compound & symmetry & case & measured & method & V/N [Å3/atom] \\
\hline
T-CuLa$_{2}$O$_{4}$ & I4/mmm & - & CuLa2O4 (Cmce): volume 13.63 Å³/atom (diffraction) & GGA-PBE & 14 \\
trigonal Sn$_{4}$Cd$_{3}$MgO$_{8}$ & P3m1 & - & - & CHGNet 0.3.0 (machine-learned potential) & 17 \\
tetragonal CuRuTi$_{2}$ & P4mm & - & - & PET-OMat-S (machine-learned potential) & 15 \\
monoclinic Ga$_{7}$InP$_{5}$As$_{3}$ & Cm & +2% [010] uniaxial strain & - & MACE-MPA-0 (machine-learned potential) & 23 \\
trigonal InBP$_{2}$ & P-3m1 & - & - & PET-OMat-S (machine-learned potential) & 18 \\
monoclinic WNb$_{3}$O$_{8}$ & C2/m & biaxially strained by -2.25% in the (001) plane & - & PET-OMat-S (machine-learned potential) & 12 \\
PbGe3Se4 & Cm & -1% biaxial strain in the (010) plane & - & GGA-PBEsol & 23 \\
cubic W$_{3}$Ti$_{5}$ & Im-3m & - & - & GGA-PBE & 16 \\
trigonal Pb$_{6}$O & P-31c & biaxially strained by -1% in the (0001) plane & - & MACE-MPA-0 (machine-learned potential) & 28 \\
tetragonal TiPbO$_{3}$ & - & +1.5% [110] uniaxial strain & unstrained TiPbO3 (P4mm): volume 12.67 Å³/atom (158 K, diffraction) & GGA-PBEsol & 13 \\
wurtzite Si$_{0.5}$Ge$_{0.5}$ & - & biaxially strained by +1.5% in the (0001) plane & - & GFN1-xTB (tight binding) & 24 \\
monoclinic Pt$_{2}$SnTiS$_{8}$ & C2/m & biaxially strained by +2.4% in the (001) plane & - & MACE-MPA-0 (machine-learned potential) & 22 \\
monoclinic ordered Ge$_{0.4}$Si$_{0.6}$C & Cm & - & - & PET-OMat-S (machine-learned potential) & 11 \\
AuInSeTe & P3m1 & at 6 GPa & - & TPSS & 28 \\
tetragonal SnCu$_{2}$CaSe$_{4}$ & I-4 & - & - & PBE+D3 & 26 \\
trigonal Mg$_{4}$GeSiO$_{8}$ & P3m1 & +0.8% [0001] uniaxial strain & - & rigid-ion Morse (force field) & 11 \\
trigonal ScGe$_{2}$SbSe$_{5}$ & P3m1 & - & - & rev-vdW-DF2 & 24 \\
trigonal WTaSe$_{4}$ & P-3m1 & -1.6% [1-100] uniaxial strain & - & PBE+D3(BJ) & 20 \\
Ta2MoLi & Fm-3m & - & - & GGA-PBE & 16 \\
triclinic ordered Cd$_{0.25}$Zn$_{0.75}$O & P1 & - & - & GGA-PBEsol & 13 \\
hexagonal CuO & P6$_{3}$mc & - & CuO (C2/c): volume 10.11 Å³/atom (diffraction) & GGA-PBEsol & 11 \\
monoclinic MnCs$_{2}$P$_{2}$O$_{7}$ & Cc & - & - & PBE+U & 20 \\
trigonal Mo$_{4}$AlZrN$_{6}$ & P-3m1 & - & - & GGA-PBEsol & 10 \\
Sr2ZrTiO6 & P4mm & - & - & GGA-PBE & 14 \\